1. Nb₃ZrO₈ [I4̄2m], +0.75% biaxial strain in the (110) plane: MACE-MPA-0 (machine-learned potential) (remark: doubtful: the cells may differ in a second way, such as a distortion that only some of them made, so their differences needn't come from the stated change) atomic volume 11.3 Å^3/atom
2. Ba2SrPbO [P4/mmm], +1.2% biaxial strain in the (001) plane: PET-MAD-S 1.6 (machine-learned potential) atomic volume 31.7 Å^3/atom
3. CdTaVO₆ [P1̄], P-1 order with 33% unlike pairs: PBEsol atomic volume 12.7 Å^3/atom
4. HfZrSO [P3m1]: SCAN atomic volume 14.5 Å^3/atom
5. Bi₂S₃ [R3̄m], +1.5% biaxial strain in the (0001) plane: rev-vdW-DF2 atomic volume 26.4 Å^3/atom; vs lab value: unstrained Bi2S3 (Pnma): volume 25.35 Å³/atom (diffraction)
6. Cs₆OCl₄ [R3̄c]: MACE-MPA-0 (machine-learned potential) atomic volume 40.8 Å^3/atom; vs lab value: volume 38.18 Å³/atom (diffraction)
7. LN-type ZnTiO₃: rigid-ion Morse (force field) atomic volume 10.1 Å^3/atom
8. cubic ZrN: r2SCAN atomic volume 12.1 Å^3/atom; vs lab value: volume 11.99 Å³/atom (diffraction)
9. LaBiS₃ [P3m1]: PBE atomic volume 26.5 Å^3/atom
10. Hf2N [P42/mnm]: PET-OMAD-S (machine-learned potential) atomic volume 15.1 Å^3/atom
11. RuGe [Pm3̄m]: LDA atomic volume 13.2 Å^3/atom
12. Li2BiNbO6 [R-3]: PBE atomic volume 11.6 Å^3/atom
13. ordered In₀.₅Al₀.₅Sb [F4̄3m]: PET-MAD-S 1.6+D3(BJ) (machine-learned potential) atomic volume 31.6 Å^3/atom
14. SnPBr [P3m1]: r²SCAN+rVV10 atomic volume 26.9 Å^3/atom
15. CdZnS2 [R3m]: PBEsol atomic volume 21.8 Å^3/atom
16. GaAl2SbAs2 [P3m1]: PBE atomic volume 25.8 Å^3/atom
17. ordered Ta₀.₇₅Nb₀.₂₅C [Cmmm], -3% uniaxial strain along [001]: PET-OMat-S (machine-learned potential) atomic volume 11.1 Å^3/atom
18. KSrCO₃F [P6̄m2], +4.5% uniaxial strain along [0001]: CHGNet 0.3.0 (machine-learned potential) atomic volume 17.1 Å^3/atom; vs lab value: unstrained KSrCO3F (P-6m2): volume 16.07 Å³/atom (293 K, diffraction)
19. SrBiO₂I [Cmcm]: SevenNet-0 (machine-learned potential) atomic volume 24.1 Å^3/atom; vs lab value: volume 22.80 Å³/atom (diffraction)
20. MgCd₃ZnTe₅ [Cm], +1% biaxial strain in the (001) plane: PBEsol atomic volume 33.0 Å^3/atom
21. PbTiO₂S [P4/mmm]: PET-MAD-S 1.6+D3(BJ) (machine-learned potential) atomic volume 15.1 Å^3/atom
22. Au₃InBi₄ [P3̄m1]: PBEsol atomic volume 26.4 Å^3/atom
23. CGeSi₄ [P3m1]: RPBE atomic volume 18.0 Å^3/atom
24. SiC [P6₃/mmc]: PET-OMAD-S (machine-learned potential) atomic volume 10.9 Å^3/atom; vs lab value: SiC (24-layer polytype, R3m): volume 10.37 Å³/atom (diffraction)
25. Cd₂MnS₂Se [P3m1]: PBE (remark: not the ground state) atomic volume 25.9 Å^3/atom
26. BaEuNi₄P₄ [C2/m], -1.2% biaxial strain in the (100) plane: PBEsol atomic volume 16.4 Å^3/atom
27. B31 NiSi, +1% uniaxial strain along [010]: GFN1-xTB (tight binding) (remark: doubtful: it relaxed to a cell whose proportions differ from the given one's by over 8%) atomic volume 14.0 Å^3/atom; vs lab value: unstrained NiSi (Pnma): volume 12.10 Å³/atom (diffraction)
28. Mn₃Co₂IrGe₆ [Cmmm]: PBEsol atomic volume 14.5 Å^3/atom
29. NaLiTi₄O₈ [F4̄3m]: PBE atomic volume 11.3 Å^3/atom
30. TiSiC2 [P3m1], +1.5% uniaxial strain along [1-100]: PET-OMAD-S (machine-learned potential) atomic volume 11.7 Å^3/atom
31. ordered W₀.₅Mo₀.₅S₂ [Pm]: GFN1-xTB (tight binding) atomic volume 17.2 Å^3/atom
32. Fe₄N [R3̄m]: MACE-MPA-0 (machine-learned potential) atomic volume 10.6 Å^3/atom; vs lab value: Fe4N (P-43m): volume 10.89 Å³/atom (diffraction)